Simulation summary

Crystal & Space group & System & Theory & Remark & Result & measured \\
\hline
Pt₅Cd₃ & Pmmm, no. 47 & Bᵢ defect & r²SCAN & - & Eb of one added B atom 1.66 eV; partial atomic volume of a single added B atom 9.2 Å³; total magnetic moment of the cell with one extra B atom relative to the pristine cell 0.00 Bohr magnetons & - \\
NdMgSi2 & I41/amd & - & r²SCAN & - & bulk modulus 78 GPa & - \\
tetragonal tungsten monoboride & - & - & GGA-PBEsol & - & calculated density 15.76 g/cc; formation energy with respect to competing phases -81 meV/atom; electronic DOS g(EF) 0.30 per eV per atom & density 16 g/cm³ (α, tetragonal, theoretical density) \\
CuCdZnTe₃ & C2/m, no. 12 & (201) face & r²SCAN+rVV10 & - & surface formation energy 0.29 J/m² & - \\
Hf₃₂O₁₅N₃₂ & P1, no. 1 & - & r²SCAN & - & bulk modulus 225 GPa & - \\
NiTi₄O₁₀ & I4₁/a, no. 88 & - & r²SCAN & - & atomic volume 11.1 A^3/atom & - \\
CoRuAl₂ & Fm-3m, no. 225 & - & r²SCAN & - & current spin polarization (I_maj − I_min)/(I_maj + I_min) 0.00 %; lowest Drude plasma frequency in any crystal direction 5.21 eV; largest principal value of the plasma frequency tensor 5.21 eV; ρ × λ 12.9 10⁻¹⁶ Ω m²; best-axis resistivity scaling figure of merit ρ0 × λ 12.9 10⁻¹⁶ Ω m²; resistivity scaling figure of merit ρ0 × λ (worst axis) 12.9 10⁻¹⁶ Ω m² & - \\
HgIn2Se3S & R-3m & no spin & r²SCAN+rVV10 & - & calculated density 6.48 g/cc; atomisation energy per atom 3.04 eV atom⁻¹ & - \\
CrSi2-type tantalum digermanide & - & (11-21) face & RPBE & on (11−21), nearest to Ge and Ta & RPBE dissociative adsorption energy of N₂ (adjacent fragments) -0.84 eV & - \\
CuBe4BTe6 & C222 & interstitial H & r²SCAN+rVV10, against HSE06's band edges & - & position of the defect's donor level below E_CBM 1.75 eV; acceptor ionization energy ΔEA from the valence band edge 0.28 eV; deepest defect level measured from the nearest band edge 0.28 eV; formation energy of H_i⁺ at the VBM 1.47 eV & - \\
Ni₂₆Pt₅AuGe₂₉Si₂B & Pm, no. 6 & (011) face & r²SCAN & - & adsorption energy of intact H₂O (r²SCAN) -0.56 eV & - \\
CsAgTe & P-1, no. 2 & (010) face & r²SCAN+rVV10 & - & surface formation energy 0.25 J/m² & - \\
LiCoC₄O₄ & P-43m, no. 215 & - & r²SCAN & - & atomic volume 17.2 A^3/atom & - \\
BiSbS₃ & R3m, no. 160 & (01-18) face & r²SCAN+rVV10 & - & surface formation energy 0.31 J/m² & - \\
LiBa2BiTe & P63/mmc & - & r²SCAN+rVV10 & - & bulk modulus 31 GPa & - \\
NaLiRh₅CuAu₄In₂₀ & Cm, no. 8 & - & r²SCAN & - & calculated density 8.94 g/cc; formation energy with respect to competing phases 72 meV/atom; atomisation energy per atom 3.29 eV atom⁻¹; electronic DOS g(EF) 0.37 per eV per atom & - \\
Ir₅Si₃ & Pbam, no. 55 & - & MS2 & - & formation enthalpy -0.41 eV atom⁻¹ & - \\
hexagonal Y₃Ge₅ & P-62c, no. 190 & - & r²SCAN & - & modulus of rigidity 57 GPa; E 139 GPa & - \\
Li₂Ni₇O₈ & P-3m1, no. 164 & - & r²SCAN+U & the magnetic order is undecided & maximum local magnetic moment 1.67 Bohr magnetons; net magnetization 0.15 T; energy change from FM to the most stable non-FM ordering -91 meV per magnetic atom & - \\
3R-niobium(IV) sulfide & - & double counting: following, kelvin: 600 & r²SCAN+DMFT at 600 K, paramagnetic & - & paramagnetic DMFT band gap 0.0 eV; DMFT mass enhancement 1.18; largest screened local moment along one axis from paramagnetic DMFT 0.25 Bohr magnetons & NbS2 (P63/mmc): band gap 0 eV (a metal, no gap) \\
CaSmHf₃N₅ & R3m, no. 160 & - & r²SCAN & - & calculated density 10.26 g/cc; formation energy with respect to competing phases 6 meV/atom; electronic DOS g(EF) 0.20 per eV per atom & - \\
IrCuGa₂ & Cmme, no. 67 & (110) face, slab: large & BEEF-vdW, on RPBE's structures & - & E_ads(O) from BEEF-vdW 0.15 eV; BEEF-vdW-computed energy of adsorption for CO -1.56 eV; difference in adsorption energies (O minus CO) at the BEEF-vdW level 1.70 eV & - \\
Ag₂AuSc₂GaO₆ & P-3m1, no. 164 & - & r²SCAN & - & calculated density 7.01 g/cc; atomisation energy per atom 5.18 eV atom⁻¹ & - \\
Lu₄Sc₄GaAl₇O₂₄ & P-1, no. 2 & - & HSE & - & frequency of the highest optical mode at the Γ point (LO–TO splitting included) 797 cm⁻¹ & - \\